Ge2F2IBr in Cc was studied in HSE06 hybrid DFT, where its calculated band gap Eg equals 3.36 eV.
Within DFT-LDA, Pd5In in P-6m2 is found to have a calculated band gap Eg of 0.00 eV.
Within HSE06 hybrid DFT, Pb2NbO4 in I4/mmm is found to have a calculated band gap Eg of 0.00 eV.
BaAuNaTeSe in P2 (ε_[010] = -0.8%, uniaxial) was studied in M05-2X, where its calculated band gap Eg equals 5.00 eV.
YP2 in P6/mmm was studied in HSE06 hybrid DFT, where its calculated band gap Eg equals 0.00 eV.
Within DFT-LDA, Li2Rb2GeO4 in C2/m is found to have a calculated band gap Eg of 2.53 eV.
Within r2SCAN meta-GGA, PbPtO4 in I41md is found to have a calculated band gap Eg of 0.66 eV.
When BaZr0.5Ti0.5O3 (alloy, Pm-3m) is measured, the band gap is 3.3 eV (diffuse reflectance). Within HSE06 hybrid DFT, ordered BaZr0.5Ti0.5O3 in Fm-3m is found to have a calculated band gap Eg of 3.90 eV.